[SevenNet-0 (machine-learned potential)] NaClF (space group I4/mmm): formation energy from the elements = -1.75 eV/atom
[DFT (PBEsol)] Ru6Sn5P (space group Immm): formation energy from the elements = -0.07 eV/atom
[r2SCAN meta-GGA] CaTcF6 (space group P312): formation energy from the elements = -2.89 eV/atom
[DFT (PBEsol)] Nb4TiC3 (space group P6_3/mmc): formation energy from the elements = -0.52 eV/atom
[DFT-LDA] BaCaTi2O6 (space group Amm2) (remark: doubtful: it includes the strain energy of another functional's geometry): formation energy from the elements = -3.50 eV/atom
[r2SCAN meta-GGA] Sn3Pb2Si3 (space group P3m1): formation energy from the elements = 0.27 eV/atom
[PET-OMat-S (machine-learned potential)] PbMgSe2 (space group P4/mmm), P-1 ordering, 67% unlike pairs: formation energy from the elements = -0.77 eV/atom
[DFT (PBEsol)] VIr3 (space group I4/mmm): formation energy from the elements = -0.41 eV/atom
[MACE-MPA-0 (machine-learned potential)] Ba3ZnP2O (space group P4/mmm): formation energy from the elements = -1.28 eV/atom
[SevenNet-l3i5 (machine-learned potential)] Ru2HfGe2 (space group I4/mmm): formation energy from the elements = -0.40 eV/atom
[DFT (PBEsol)] NbZrInAl (space group P4mm): formation energy from the elements = -0.27 eV/atom
[vdW-DF-C09] CaCuF6 (space group R-3) (remark: doubtful: it includes the strain energy of another functional's geometry): formation energy from the elements = -2.26 eV/atom
[rev-vdW-DF2] RbAuH2S2 (space group Pm): formation energy from the elements = -0.39 eV/atom
[r2SCAN meta-GGA] La4SiSbSe2 (space group Imma): formation energy from the elements = -1.74 eV/atom
[DFT (PBEsol)] ZnAg7 (space group Fm-3m): formation energy from the elements = -0.02 eV/atom
[DFT (PBEsol)] Ga7P3As4 (space group R3m): formation energy from the elements = -0.35 eV/atom
[optB88-vdW] La2AlSi (space group Amm2): formation energy from the elements = -0.59 eV/atom
[DFT (PBE)] HfNi4P2 (space group P4_2/mnm): formation energy from the elements = -0.78 eV/atom
[r2SCAN meta-GGA] CoP2O6 (space group P-31m) (remark: not the ground state): formation energy from the elements = -1.98 eV/atom
[DFT-LDA] Hf8NiCo3 (space group P4/mmm) (remark: doubtful: it includes the strain energy of another functional's geometry): formation energy from the elements = -0.23 eV/atom
[DFT-LDA] InAlS2 (space group I-42d) (remark: doubtful: it relaxed to a cell whose proportions differ from the given one's by over 8%): formation energy from the elements = -0.80 eV/atom
[rev-vdW-DF2] InGaSe2Te (space group Cm): formation energy from the elements = -0.36 eV/atom
[r2SCAN meta-GGA] Hf2Ir5Mn (space group Amm2): formation energy from the elements = -0.78 eV/atom
[DFT-LDA] Zr3AlS (space group Cmcm): formation energy from the elements = -1.03 eV/atom
[vdW-DF2] In3Ga2As2Sb3 (space group Cm) (remark: doubtful: it includes the strain energy of another functional's geometry): formation energy from the elements = -0.10 eV/atom
[DFT (PBEsol)] La2Y3LuO9 (space group P3m1): formation energy from the elements = -3.52 eV/atom
[RPA@r²SCAN] Li2CaGe (space group Fm-3m): formation energy from the elements = -0.44 eV/atom
[r2SCAN meta-GGA] BaCaSn2O6 (space group P4/mmm): formation energy from the elements = -2.43 eV/atom
[PET-OMAD-S (machine-learned potential)] MgScPt4Ge2 (space group Amm2): formation energy from the elements = -0.81 eV/atom
[DFT (PBEsol)] In3Ga2AsSb4 (space group R3m): formation energy from the elements = -0.10 eV/atom
[DFT (PBEsol)] NbNi3 (space group P6_3/mmc): formation energy from the elements = -0.32 eV/atom; vs observed: NbNi3 (Pmmn): formation enthalpy = -127.2 kJ/mol (powder, calorimetry)
[r²SCAN+rVV10] PdCrTe4 (space group P2/m): formation energy from the elements = -0.35 eV/atom